DFT results

PbVN2 (#166) (at 12 GPa) was studied in PBEsol, where its lattice constant a equals 2.933 Å, its lattice constant c equals 18.77 Å, its density equals 10.19 g/cm³, its mean distance to the nearest neighbour equals 2.164 Å, its shortest distance from N to its first shell of neighbours equals 1.990 Å and its longest distance from N to its first shell of neighbours equals 1.990 Å.
tetragonal PbTiO3 ((001) plane strained biaxially by -2%) was studied in PBE, where its lattice constant a equals 3.765 Å, its lattice constant c equals 4.941 Å, its density equals 7.186 g/cm³, its mean distance to the nearest neighbour equals 1.986 Å, its shortest distance from Ti to its first shell of neighbours equals 1.755 Å and its longest distance from Ti to its first shell of neighbours equals 1.755 Å. As measured, unstrained PbTiO3 (P4mm) has a density of 7.9 g/cm³ (single crystal). As measured, unstrained PbTiO3 (tetragonal perovskite, P4mm) has a = 3.904, c = 4.152 Å (300 K).
PtNi4CuAl6 (#6) was studied in PBEsol, where its lattice constant a equals 6.518 Å, its lattice constant b equals 2.921 Å, its lattice constant c equals 8.230 Å, its density equals 7.337 g/cm³, its mean distance to the nearest neighbour equals 2.488 Å and its β of the conventional cell equals 108.8 °.
Within PBEsol, Mo2Co2NiSi4 (P3m1) (+3% biaxial strain in the (0001) plane) is found to have a lattice constant a of 3.858 Å, a lattice constant c of 9.631 Å, a density of 6.429 g/cm³, a mean distance to the nearest neighbour of 2.325 Å, a shortest distance from Si to its first shell of neighbours of 2.257 Å and a longest distance from Si to its first shell of neighbours of 2.749 Å.
MnCo4Ni3 (#115) (-1% [001] uniaxial strain) was studied in PBEsol, where its lattice constant a equals 3.519 Å, its lattice constant c equals 6.835 Å, its density equals 9.159 g/cm³, its mean distance to the nearest neighbour equals 2.426 Å, its shortest distance from Co to its first shell of neighbours equals 2.400 Å and its longest distance from Co to its first shell of neighbours equals 2.506 Å.
Within PBEsol, rocksalt LiH ((111) plane strained biaxially by -2%) is found to have a lattice constant a of 3.923 Å, a density of 0.875 g/cm³, a mean distance to the nearest neighbour of 1.961 Å, a shortest distance from H to its first shell of neighbours of 1.961 Å, a longest distance from H to its first shell of neighbours of 1.961 Å and a strain normal to the (111) plane of 0.191 %. Experimentally, unstrained LiH (cubic, Fm-3m) has a density of 0.776 g/cm³ (298 K). Experimentally, unstrained LiH (fcc, Fm-3m) has a = 4.083 Å.
Within r2SCAN, Nb2AsP (#9) ((001) plane strained biaxially by -1.6%) is found to have a lattice constant a of 9.456 Å, a lattice constant b of 9.455 Å, a lattice constant c of 6.348 Å, a density of 7.352 g/cm³, a mean distance to the nearest neighbour of 2.540 Å and a shortest distance from Nb to its first shell of neighbours of 2.517 Å.
Within PBE, Ba4SbNbS8 (C2/m) is found to have a lattice constant a of 16.59 Å, a lattice constant b of 4.963 Å, a lattice constant c of 10.04 Å, a density of 4.302 g/cm³ and a β of the conventional cell of 107.8 °.
Within PBE, In3GaAs4 (P-43m) is found to have a lattice constant a of 6.081 Å, a density of 5.271 g/cm³ and a mean distance to the nearest neighbour of 2.581 Å.
Within PBE+U, Gd3Cu8In (P63/mmc) is found to have a lattice constant a of 5.284 Å and a lattice constant c of 17.45 Å.
Within PBEsol, Mo6PbS8 Chevrel phase is found to have a lattice constant a of 9.088 Å, a lattice constant c of 11.45 Å, a density of 6.323 g/cm³ and a mean distance to the nearest neighbour of 2.421 Å. When it is measured, a = 9.2, c = 11.43 Å (rhombohedral, hexagonal axes) and the density is 6.18 g/cm³ (Chevrel).
PbBr2 (Cmce) was studied in rev-vdW-DF2, where its lattice constant a equals 4.464 Å, its lattice constant b equals 7.527 Å, its lattice constant c equals 12.93 Å, its density equals 5.613 g/cm³, its mean distance to the nearest neighbour equals 3.051 Å and its shortest distance from Br to its first shell of neighbours equals 3.051 Å. In the lab, PbBr2 (orthorhombic, Pnma) shows a density of 6.69 g/cm³ (298 K).
Within PBE, Ga5AlN6 (#157) is found to have a lattice constant a of 5.547 Å, a lattice constant c of 5.211 Å, a density of 5.497 g/cm³, a mean distance to the nearest neighbour of 1.940 Å, a shortest distance from Al to its first shell of neighbours of 1.904 Å and a longest distance from Al to its first shell of neighbours of 1.908 Å.
KLaTi2O6 (#123) was studied in LDA, where its lattice constant a equals 3.852 Å, its lattice constant c equals 7.747 Å, its density equals 5.342 g/cm³, its mean distance to the nearest neighbour equals 2.074 Å, its shortest distance from La to its first shell of neighbours equals 2.618 Å and its longest distance from La to its first shell of neighbours equals 2.724 Å.
cubic BaSnO3 (Pm-3m) (-0.5% uniaxial strain along [111]) was studied in PBEsol, where its lattice constant a equals 4.124 Å, its density equals 7.196 g/cm³, its mean distance to the nearest neighbour equals 2.232 Å, its shortest distance from Ba to its first shell of neighbours equals 2.910 Å, its longest distance from Ba to its first shell of neighbours equals 2.922 Å and its mean transverse strain equals 0.120 %. In the lab, unstrained BaSnO3 (Pm-3m) shows a density of 7.23 g/cm³ (calculated from lattice parameter). In the lab, unstrained BaSnO3 (cubic perovskite, Pm-3m) shows a = 4.116 Å.
Ca3NiIrO6 (#167) was studied in PBE+U, where its lattice constant a equals 9.221 Å and its lattice constant c equals 11.07 Å.
W3Ni2Al4 (C222) was studied in PBEsol, where its lattice constant a equals 4.717 Å, its lattice constant b equals 8.053 Å, its lattice constant c equals 6.669 Å, its density equals 10.19 g/cm³, its mean distance to the nearest neighbour equals 2.532 Å and its shortest distance from W to its first shell of neighbours equals 2.500 Å.
Within r2SCAN, HgZn3S2Se2 (#8) (-0.75% [100] uniaxial strain) is found to have a lattice constant a of 26.84 Å, a lattice constant b of 3.980 Å, a lattice constant c of 6.976 Å, a density of 5.696 g/cm³, a mean distance to the nearest neighbour of 2.394 Å and a shortest distance from Hg to its first shell of neighbours of 2.519 Å.
Within PBE+D3(BJ), Ga2B2N3P (#25) (at 4 GPa) is found to have a lattice constant a of 2.638 Å, a lattice constant b of 2.850 Å, a lattice constant c of 11.17 Å, a density of 4.627 g/cm³, a mean distance to the nearest neighbour of 1.736 Å and a shortest distance from Ga to its first shell of neighbours of 1.845 Å.
A sheet of Pb3GeSSe2Te was studied in PBE, where its lattice constant a equals 4.334 Å, its lattice constant b equals 8.704 Å, its mean distance to the nearest neighbour equals 2.755 Å, its height between the outermost atoms equals 3.148 Å, its shortest distance from Pb to its first shell of neighbours equals 2.797 Å and its longest distance from Pb to its first shell of neighbours equals 3.210 Å.
Within r2SCAN, TiNb2TaO8 (#6) ((010) plane strained biaxially by -0.8%) is found to have a lattice constant a of 4.790 Å, a lattice constant b of 2.978 Å, a lattice constant c of 9.610 Å, a density of 6.573 g/cm³, a mean distance to the nearest neighbour of 1.965 Å and a shortest distance from Ta to its first shell of neighbours of 1.988 Å.
Within PBE, Li2Au3Cl6 (#12) (at 1.5 GPa) is found to have a lattice constant a of 7.870 Å, a lattice constant b of 6.758 Å, a lattice constant c of 9.254 Å, a density of 5.548 g/cm³, a mean distance to the nearest neighbour of 2.392 Å and a shortest distance from Au to its first shell of neighbours of 2.342 Å.
Within PBE+D3(BJ), Ga2TeSe (#160) ((0001) plane strained biaxially by +1%) is found to have a lattice constant a of 3.977 Å, a lattice constant c of 24.10 Å, a density of 5.221 g/cm³, a mean distance to the nearest neighbour of 2.519 Å, a shortest distance from Te to its first shell of neighbours of 2.647 Å and a longest distance from Te to its first shell of neighbours of 2.647 Å.
SnGeSSe (#6) was studied in rev-vdW-DF2, where its lattice constant a equals 4.424 Å, its lattice constant b equals 3.935 Å, its lattice constant c equals 11.07 Å, its density equals 5.208 g/cm³, its mean distance to the nearest neighbour equals 2.593 Å and its β of the conventional cell equals 90.09 °.
Within PBE, Ba2TiRuO6 (P4/mmm) is found to have a lattice constant a of 4.019 Å, a lattice constant c of 8.118 Å, a density of 6.581 g/cm³, a mean distance to the nearest neighbour of 2.172 Å, a shortest distance from Ba to its first shell of neighbours of 2.842 Å and a longest distance from Ba to its first shell of neighbours of 2.867 Å.
CuAu-ordered Ga2AsP (#115) ((001) plane strained biaxially by -1.5%) was studied in PBEsol, where its lattice constant a equals 3.864 Å, its lattice constant c equals 5.619 Å, its density equals 4.857 g/cm³, its mean distance to the nearest neighbour equals 2.374 Å, its shortest distance from As to its first shell of neighbours equals 2.419 Å and its longest distance from As to its first shell of neighbours equals 2.419 Å.
MgSnO2 (#129) was studied in PBE+D3(BJ), where its lattice constant a equals 3.881 Å, its lattice constant c equals 7.708 Å, its density equals 5.007 g/cm³ and its mean distance to the nearest neighbour equals 2.062 Å.
Within PBEsol, FeTeSe (Pmn21) (-0.75% uniaxial strain along [010]) is found to have a lattice constant a of 3.712 Å, a lattice constant b of 4.907 Å, a lattice constant c of 5.945 Å, a density of 8.049 g/cm³, a mean distance to the nearest neighbour of 2.407 Å and a shortest distance from Fe to its first shell of neighbours of 2.376 Å.
anti-PbCl2-type Rb2S was studied in PBEsol, where its lattice constant a equals 8.218 Å, its lattice constant b equals 5.049 Å, its lattice constant c equals 9.868 Å, its density equals 3.293 g/cm³ and its mean distance to the nearest neighbour equals 3.256 Å. As measured, Rb2S (Fm-3m) has a density of 2.912 g/cm³ (given as specific gravity).
LuTbFe4 (F-43m) was studied in PBEsol, where its lattice constant a equals 7.038 Å, its density equals 10.62 g/cm³ and its mean distance to the nearest neighbour equals 2.631 Å.
Within PBE, Tl5RbCl5Br (Pmmm) (-0.8% biaxial strain in the (001) plane) is found to have a lattice constant a of 4.619 Å, a lattice constant b of 6.583 Å, a lattice constant c of 14.09 Å, a density of 5.287 g/cm³, a mean distance to the nearest neighbour of 3.261 Å and a shortest distance from Rb to its first shell of neighbours of 3.292 Å.
HfZr2CN2 (#71) was studied in PBE, where its lattice constant a equals 3.264 Å, its lattice constant b equals 4.609 Å, its lattice constant c equals 9.816 Å, its density equals 9.019 g/cm³ and its mean distance to the nearest neighbour equals 2.285 Å.